DFT results

When RbOsTaO6 (Imma) is calculated with r2SCAN+rVV10, the calculated band gap is 0.00 eV.
We ran r2SCAN+U on NiTiO3 (R3c) and found that its net moment is 0.00 μB per atom. Measurements on NiTiO3 (R-3) find a saturation moment per atom of 0.446 μB (in a saturating field, 1.5 K, pulsed-field magnetisation).
When LiCaAg2P2 (P-3m1, No. 164) is calculated with r2SCAN meta-GGA, the volume is 18.1 Å³ per atom.
We ran r2SCAN+rVV10 on SrV2O6 (C2/m, No. 12) and found that its net moment is 0.00 μB per atom.
We ran r2SCAN+U on Mg4NiO5 (I4/m, No. 87) and found that its bulk modulus is 174 GPa.
We ran r2SCAN+rVV10 on Cs3Sb2Te3 (R3, No. 146) and found that its energy of formation is -0.79 eV per atom.
We ran r2SCAN meta-GGA on Co4Si3B (R3) (remark: the magnetic order is undecided) and found that its net moment is 0.00 μB per atom.
We ran DFT (PBEsol) on AgBiTe2 (P3m1, No. 156) and found that its density is 7.76 g/cm³. Measurements on AgBiTe2 (phase not stated) find a density of 8.14 g/cm³ (X-ray density).
We ran r2SCAN, of the electrons alone, at long wavelengths on CsKPtP2 (Cmcm) and found that its refractive index is 2.615 and its birefringence is 0.885.
When RbFeF5 (P4/m, No. 83) is calculated with r2SCAN+U, the energy of formation is -2.50 eV per atom.
When Mn2OsBe3 (P63/mmc) is calculated with r2SCAN meta-GGA, the energy of formation is -0.16 eV per atom.
When Mn3Ni8Sb5 (Pm-3m) is calculated with r2SCAN meta-GGA, the energy of formation is -0.05 eV per atom.
We ran r2SCAN+U on double perovskite La2FeCrO6 (R-3) and found that its density is 6.68 g/cm³ and its energy above competing phases is 13 meV/atom.
When RbAlTi2O6 (C2/m, No. 12) is calculated with r2SCAN+rVV10, the energy of formation is -3.20 eV per atom.
We ran DFT (PBE) on MgS2O7 (P2_1, No. 4) and found that its volume is 14.3 Å³ per atom.
When Cs2FeO(PO4) (Ama2, No. 40) is calculated with r2SCAN+U, the volume is 20.4 Å³ per atom.
We ran r2SCAN+rVV10 on PdSCl2 (P-1, No. 2) and found that its volume is 22.2 Å³ per atom.
We ran r2SCAN+rVV10 on Cs2LiLuF6 (Fm-3m, No. 225) and found that its net moment is 0.00 μB per atom.
We ran DFT (PBE) on BaGa2SiS6 (P1, No. 1) and found that its density is 3.45 g/cm³, its energy above competing phases is 7 meV/atom and its cohesive energy is 4.05 eV/atom. In the lab, BaGa2SiS6 (trigonal, R3) shows a density of 3.622 g/cm³ (calculated from lattice parameters, X-ray).
We ran r2SCAN meta-GGA on Na4SrSI4 (P4_2/m, No. 84) and found that its density is 3.70 g/cm³, its energy above competing phases is 35 meV/atom and its cohesive energy is 3.05 eV/atom.
When ordered CsTlI0.5Br1.5 (R-3m, No. 166) is calculated with r2SCAN+rVV10, the volume is 42.7 Å³ per atom.
We ran r2SCAN meta-GGA on Ca3Mn4O8 (C2, No. 5) and found that its calculated band gap is 0.64 eV.
When Na2OsTaO6 (C2/m, No. 12) is calculated with r2SCAN+rVV10, the density is 7.51 g/cm³, the cohesive energy is 5.82 eV/atom and the states at Fermi level is 0.059 per eV per atom.
We ran r2SCAN meta-GGA on Na3MoO3N (Pmn2_1, No. 31) and found that its energy of formation is -1.72 eV per atom.
When RbZn2AlAs2Se (P4_2/mmc, No. 131) is calculated with r2SCAN+rVV10, the volume is 24.6 Å³ per atom.
We ran r2SCAN meta-GGA on LaVO4 (P3_121, No. 152) and found that its shear modulus is 33 GPa and its Young's modulus is 77 GPa.
When CaZn2As2 (P-3m1, No. 164) is calculated with r2SCANh, the calculated band gap is 1.38 eV.
When CsCl-type LaTl (Pm-3m, No. 221) is calculated with r2SCAN meta-GGA, the density is 9.06 g/cm³, the energy above competing phases is -22 meV/atom, the cohesive energy is 3.54 eV/atom and the states at Fermi level is 0.72 per eV per atom.
We ran r2SCAN meta-GGA on Ba2SrMoO6 (R-3, No. 148) and found that its density is 5.83 g/cm³ and its cohesive energy is 5.72 eV/atom.
When AgSeS3 (C2, No. 5) is calculated with DFT (PBE), the volume is 30.0 Å³ per atom.
When W3Ir2B13 (P-6m2, No. 187) is calculated with r2SCAN meta-GGA, the volume is 8.9 Å³ per atom.
When Ca2La2N3I (R-3m, No. 166) (without spin polarization) is calculated with HSE06 hybrid DFT, the energy of formation is -1.29 eV per atom.